bromellite (beryllia) (biaxially strained by +1.6% in the (101̄0) plane) was studied in Tersoff (force field), where its V/N equals 7.6 Å3/atom. Measurements on unstrained BeO (P63mc) find a volume of 6.90 Å³/atom (diffraction).
Within r2SCAN, Ir₂B₃ (space group C2/m) (uniaxially strained by +0.75% along [001]) is found to have a DOS near EF (about ±0.2 eV) of 0.298 states/eV per atom, a strain energy per atom of 0.308 meV per atom and a uniaxial normal stress (compression negative) of 1.230 GPa.
A two-dimensional structure of TaSnSe₂S₂ was studied in LDA, where its DOS near EF (about ±0.2 eV) equals 0.494 states/eV per atom.
Within PBEsol, AlGa₂N₃ (space group Imm2) (biaxially strained by +1.5% in the (001) plane, cell otherwise fixed) is found to have a total (electronic + ionic) dielectric constant of 10.2.
Within PBE, Fe₂Co₄PbSi (space group R3̄m) (biaxially strained by +1% in the (0001) plane) is found to have a V/N of 12.8 Å3/atom.
α-germanium monotelluride (biaxially strained by -0.75% in the (0001) plane) was studied in revPBE, where its strain energy per atom equals 2.070 meV per atom and its half-trace of the in-plane stress tensor (compression negative) equals -0.724 GPa.
Within PET-OMAD-S (machine-learned potential), 2H-gallium(III) arsenide (biaxially strained by +1.5% in the (0001) plane, cell otherwise fixed) is found to have a strain energy per atom of 5.085 meV per atom and a half-trace of the in-plane stress tensor (compression negative) of 2.281 GPa.
TaW₂ReS₈ (space group P2/m) was studied in r2SCAN+D3(BJ), where its formation energy from the elements equals -0.73 eV per atom.
Within HSE06@PBE, platinum monosulfide (PtS) (space group P4₂/mmc) (biaxially strained by +2% in the (001) plane) is found to have a theoretical direct gap Eg,dir of 1.712 eV. In experiments on unstrained PtS (P42/mmc), the optical gap is 0.8 eV (298 K).
Within SevenNet-l3i5 (machine-learned potential), HfZr2AlN4 (space group Pmm2) is found to have a frequency of the lowest Γ-point optical mode (negative values denote imaginary frequencies) of -226.6 cm⁻¹.
Within r2SCAN, elemental silicon (Si) (space group C2/m) is found to have a frequency of the lowest Γ-point optical mode (negative values denote imaginary frequencies) of 98.68 cm⁻¹.
Al₄As₃Sb (space group Cm) (biaxially strained by +3% in the (010) plane) was studied in GFN1-xTB (tight binding), where its strain energy per atom equals 14.79 meV per atom and its half-trace of the in-plane stress tensor (compression negative) equals 3.402 GPa.